Computed values

| Crystal | Symmetry | System | Functional | Calculated VBM–CBM gap [eV] | experimental value |
|---|---|---|---|---|---|
| β-indium monoselenide | - | 2D form, 1 layer | r²SCAN+rVV10 | 2.05 | InSe (P63/mmc): band gap 1.34 eV (as the energy of the lowest free exciton, at 17 K, by optical absorption, on a single crystal) |
| CoPdMnNi | #12 | - | PBEsol+DMFT | 0.00 | - |
| ScSbTe | #139 | - | GGA-PBEsol | 0.00 | - |
| Ba2Al2P2N | #139 | - | r²SCAN-L | 0.00 | - |
| Mg5In6Al(001) | #71 | 6.8 Å film | BEEF-vdW | 0.00 | - |
| TiNi6Ga | #123 | - | WC | 0.00 | - |
| tungsten dinitride | #181 | - | HSE | 1.61 | - |
| Ag8Ge | - | (100) film, about 9 Å thick, with Au for the outermost Ag | HSE | 0.00 | - |
| Sc6Cd5Si | #65 | - | HISS | 0.00 | - |
| Zr3TaN | #221 | - | HSEsol | 0.00 | - |
| Co2NiTe6 | P-31m | sheet, 2 layers | vdW-DF | 0.00 | - |
| ZrMnPt2 | - | (100)-oriented film, about 8 Å thick | PBEsol+DMFT | 0.00 | - |